Calculated properties

Compound & Symmetry & Case & Theory & Remark & Volume [Å³/atom] & lab value \\
\hline
VCoNiSi3 & R3m & - & r2SCAN & - & 13.0 & - \\
SnGeO4 & Pmma, No. 51 & superlattice with 2/2 periodicity & rigid-ion Morse (force field) & - & 11.7 & - \\
IrAgCo6Ta2Nb2 & R3m, No. 160 & superlattice with 1/1 periodicity & HSE06 & - & 13.6 & - \\
AuPd3NiFe & Pmmm, No. 47 & superlattice with 1/1 periodicity & EAM (force field) & - & 14.1 & - \\
AlCoRuTa & F-43m, No. 216 & - & PBEsol & - & 13.7 & - \\
A15 Mo3Si & - & - & r2SCAN+D3(BJ)-ATM+SOC & - & 14.5 & volume = 14.64 Å³/atom (diffraction) \\
In2Ni2Co2CdMg & P-4m2, No. 115 & superlattice with 1/1 periodicity & r2SCAN & doubtful & 15.0 & - \\
BiAlRbH & R3m, No. 160 & - & PBEsol & - & 28.3 & - \\
Ga2Y & C2/m, No. 12 & - & r2SCAN & - & 21.4 & Ga2Y (P6/mmm): volume = 21.05 Å³/atom (diffraction) \\
chalcopyrite AlAgS2 & I-42d, No. 122 & - & PBEsol & doubtful: two programs disagree under PBEsol & 20.7 & volume = 20.80 Å³/atom (diffraction) \\
MgAgSr2 & P21/m, No. 11 & - & r2SCAN & - & 35.6 & - \\
L21 AlCo2Ta & - & - & HSE06 & - & 13.1 & - \\
Ir4Ta2ScYSb4 & P21, No. 4 & superlattice with 2/2 periodicity & PET-MAD-S 1.6 (machine-learned potential) & - & 21.0 & - \\
VSn & P6/mmm & - & r2SCAN & - & 19.7 & - \\
SnCu2MgSe2S2 & P2, No. 3 & superlattice with 1/1 periodicity & LDA & - & 21.1 & - \\
ScLuCs2Te4 & R-3m, No. 166 & superlattice with 2/2 periodicity & r2SCAN+D3(BJ) & - & 36.5 & - \\